Simulation summary

| formula | symmetry | case | functional | remark | result | expt. |
|---|---|---|---|---|---|---|
| Sn2In2O6IBr | Fmmm | - | GGA-PBE | - | formation energy -0.76 eV/atom | - |
| CsGeBr2Cl(010) surface | Cm | 4.0 Å film | PBE+D3(BJ) | - | ionization potential 5.73 eV | - |
| BiVNa2O6 | R3 | - | revPBE | - | formation energy -1.57 eV/atom | - |
| SnSi4C3Ge2 | Cm | neutral missing Si atom (site 3 of 4), 30-atom cell | GGA-PBEsol | - | density of states within about 0.4 eV of the Fermi level 0.258 states/eV per atom | - |
| L21 InAu2Lu | - | Cd dopant on an In site, 1 in 8 | GGA-PBE | - | density of states within about 0.4 eV of the Fermi level 0.389 states/eV per atom | - |
| HfSi(10-10) surface | P63/mmc | 9.6 Å film | GGA-PBEsol | doubtful | density of states within about 0.2 eV of the Fermi level 0.335 states/eV per atom | - |
| Pb3SiC2 | P3m1 | two-dimensional structure, 1 layer | LDA | doubtful | density of states within about 0.2 eV of the Fermi level 0.281 states/eV per atom | - |
| HfSSe | P3m1 | two-dimensional structure, 3 layers | CHGNet 0.3.0+D3(BJ) (machine-learned potential) | - | cleavage energy 0.46 J/m2 | - |
| Sr2HfO4 | Pbam | - | GGA-PBE | - | lattice constant a 6.081 Å; lattice constant b 10.35 Å; lattice constant c 3.371 Å | - |
| baddeleyite (ZrO2) | - | (010) facet, 7.9 Å film | GGA-PBE | - | surface energy 2.19 J/m2 | ZrO2 (monoclinic, P21/c): mean surface energy 3.4 J/m² (surface enthalpy, anhydrous surface, averaged over facets, calorimetry on nanoparticles) |
| BiSbTeSe2 | - | two-dimensional structure | GGA-PBEsol | doubtful: it includes the strain energy of another functional's geometry | energy of mixing from BiSbTe3 and BiSbSe3 as such sheets 15.44 meV/atom | - |
| demicheleite-(I) (BiSI) | Pnma | - | r²SCAN+D3(BJ) | - | lattice constant a 8.600 Å; lattice constant b 4.173 Å; lattice constant c 10.39 Å | a = 8.516, b = 4.176, c = 10.264 Å (powder, 300 K, synchrotron XRD, on the paper's own axes) |